Calculated properties

In the lab, NaI (Fm-3m) shows a refractive index of 1.85 (single crystal) and an electronic permittivity of 3.01 (293 K). According to r2SCAN shifted to the HSE06 gap + SOC, rock-salt NaI has a refractive index at long wavelengths of 1.85, an electronic permittivity of 3.42, a refractive index at 589 nm of 1.90, a Abbe number of 25, an onset of direct absorption at 1 per μm of 4.48 eV and a theoretical onset above band gap of 0.03 eV.